Calculated properties

| formula | space group | observed | functional | cell volume per atom [Å³ per atom] |
|---|---|---|---|---|
| ikunolite (Bi4S3) | R-3m | volume 27.83 Å³/atom (diffraction) | r2SCAN+D4 | 28.9 |